Computed values

ordered CdS0.5Se0.5 in P4/mmm | DFT-LDA | volume: 20.7 Å³ per atom
θ-aluminium oxide in C2/m | SevenNet-0 (machine-learned potential) | volume: 9.6 Å³ per atom; vs measured: volume = 9.37 Å³/atom (diffraction)
BiNbO4 (bismuth niobate) in P2/c | DFT (PBE) | volume: 13.6 Å³ per atom; vs measured: BiNbO4 (P-1): volume = 13.55 Å³/atom (diffraction)
Hf3WO8 in P1 | DFT (PBEsol) | volume: 11.1 Å³ per atom
ZrSSe in P-3m1 | DFT-LDA | volume: 22.4 Å³ per atom
orthorhombic NiGe in Pnma | PET-OMat-S (machine-learned potential) | volume: 13.6 Å³ per atom; vs measured: volume = 13.40 Å³/atom (diffraction)
GaAlSbBi in R3m | DFT (PBE) | volume: 31.7 Å³ per atom
CsRbGe2Cl6 in Pm | r2SCAN meta-GGA | volume: 32.7 Å³ per atom
tetragonal β-bismuth trioxide | PET-OMAD-S (machine-learned potential) | volume: 16.7 Å³ per atom; vs measured: volume = 16.88 Å³/atom (diffraction)
TiSn3S4Te4 in R3m | DFT (PBEsol) | volume: 27.2 Å³ per atom
LuGaO3 in R3c | r2SCAN meta-GGA | volume: 11.2 Å³ per atom
ordered In0.5Ga0.5N in Pmn2_1 | GFN1-xTB (tight binding) | volume: 14.9 Å³ per atom